AlCo3 in R-3m; DFT-PBEsol; net moment: 0.91 μB per atom
Ca<sub>3</sub>Al<sub>3</sub>Sn<sub>2</sub>SbO<sub>14</sub> in P321; DFT-PBEsol; volume: 12.8 Å³ per atom
CH4N2O in P-421m, at 3 GPa; optB88-vdW; hole mass (harmonic mean over directions): 4.455 m_e
Ag<sub>2</sub>InGaO<sub>4</sub> in P-3m1; r2SCAN+D4 (remark: doubtful); hole mass (harmonic mean over directions): 1.234 m_e
ScGaInBN<sub>4</sub> in Pm; DFT-PBEsol; volume: 11.4 Å³ per atom
Ag<sub>5</sub>Cu<sub>3</sub> in Amm2, +1.6% uniaxial strain along [010], other dimensions held; DFT (r2SCAN) (remark: doubtful); energy relative to the unstrained cell: 1.876 meV/atom
La2Co2O5 in Pbam; MACE-MPA-0 (machine-learned potential) (remark: doubtful: it relaxed to a cell whose proportions differ from the given one's by over 8%); shear modulus (Hill average): 28.16 GPa; Young's modulus (Hill average): 77.50 GPa; Poisson's ratio (Hill average): 0.376; longitudinal speed of sound in a polycrystal: 4.624 km/s; transverse speed of sound in a polycrystal: 2.059 km/s; elastic Debye temperature: 292.6 K
ordered Zr<sub>0.75</sub>Ti<sub>0.25</sub>Se<sub>2</sub> in Cmmm; WC; volume: 25.2 Å³ per atom
Ba2ZnWO6 in R-3m; DFT (r2SCAN); volume: 14.0 Å³ per atom [experiment: Ba2ZnWO6 (Fm-3m): volume = 13.37 Å³/atom (diffraction)]
C26H18Se2 in P-1, at 2 GPa; TASK; calculated smallest direct gap: 2.181 eV
Ti<sub>2</sub>V<sub>3</sub>Fe in R-3m; HSEsol; lowest optical phonon at the zone centre (negative if imaginary): 161.2 cm⁻¹
ZrW<sub>3</sub>Si<sub>2</sub> in Fmm2; DFT-PBEsol; density of states within about 0.2 eV of the Fermi level: 0.774 states/eV per atom
In6N5As in P31m; GFN1-xTB (tight binding); bulk modulus: 70 GPa
Mn<sub>2</sub>FePd<sub>9</sub> in P-3m1; PET-OMat-S (machine-learned potential); energy of formation: -0.21 eV per atom
ZrMo<sub>2</sub>O<sub>8</sub> in P-3m1, at 3 GPa; hybrid DFT (HSE06); calculated band gap: 4.45 eV
Co2NiAl in Fm-3m; PBEsol+SOC; density of states within about 0.2 eV of the Fermi level: 1.001 states/eV per atom; largest spin moment on one atom: 0.980 μB; largest orbital moment on one atom, in size: 0.055 μB
Mg<sub>2</sub>LaSbO<sub>6</sub> in R3; DFT (r2SCAN); elastic Debye temperature: 500.6 K
HfTi<sub>2</sub>Zn<sub>3</sub> in P4/mmm; hybrid DFT (HSE06); energy of formation: -0.17 eV per atom
Li3AuS2 in R32; SG4; lowest optical phonon at the zone centre (negative if imaginary): -98.66 cm⁻¹; mean electronic relative permittivity: 4.145; long-wavelength refractive index (mean over directions): 2.036; birefringence (extraordinary less ordinary index): 0.353
Pb2SnHgTe4 in Cmmm; DFT (r2SCAN); density of states within about 0.2 eV of the Fermi level: 0.259 states/eV per atom
NbMoCr<sub>3</sub>C<sub>2</sub> in Cm, -2% uniaxial strain along [001]; PET-MAD-S 1.6 (machine-learned potential); volume: 10.8 Å³ per atom
Sr<sub>2</sub>MnTaO<sub>6</sub> in Fm-3m; WC; net moment: 0.40 μB per atom
SiSe2 in P21/c, -3% uniaxial strain along [010], other dimensions held; MACE-MPA-0 (machine-learned potential); energy relative to the unstrained cell: 2.527 meV/atom; uniaxial stress, positive in tension: -0.989 GPa
Eu2Pd2Ag in C2/c; DFT (r2SCAN); volume: 22.9 Å³ per atom
ScInTe<sub>3</sub> in Cmc2<sub>1</sub>; HSE06+D3; lattice constant a: 4.290 Å; lattice constant b: 22.05 Å; lattice constant c: 7.050 Å; density: 5.404 g/cm³; mean distance to the nearest neighbour: 2.801 Å; shortest distance from Te to its first shell of neighbours: 2.736 Å
Cs<sub>4</sub>MgCdSn<sub>2</sub> in C2/m; DFT-PBEsol (remark: doubtful: the gap is so narrow that the bands may be inverted); hole mass (harmonic mean over directions): 0.546 m_e
PtNi6Au in P4/mmm, -1.5% biaxial strain in the (001) plane; DFT-PBEsol; net moment: 0.48 μB per atom
Fe3Pd3Pt2Ni2 in Pm, +5.4% shear strain between [100] and [010]; r2SCAN-L; net moment: 1.19 μB per atom
LaMn<sub>2</sub>Sn<sub>2</sub> in I4/mmm; MS-PBEl (remark: not the ground state; doubtful: it includes the strain energy of another functional's geometry); energy of formation: -0.38 eV per atom
Ba2CaCu2Tl2O8 in I4/mmm, at 4 GPa; DFT-PBEsol; density of states within about 0.4 eV of the Fermi level: 0.154 states/eV per atom
MnRhAgSn in F-43m; DFT (r2SCAN); density: 9.635 g/cm³; mean distance to the nearest neighbour: 2.781 Å; lattice constant a: 6.423 Å; mean distance from the Mn site to its 8 nearest neighbours: 2.781 Å
InGa<sub>3</sub>N<sub>3</sub>Sb in Cm, +2.4% biaxial strain in the (001) plane, other dimensions held; AM05; mean in-plane stress, positive in tension: 2.776 GPa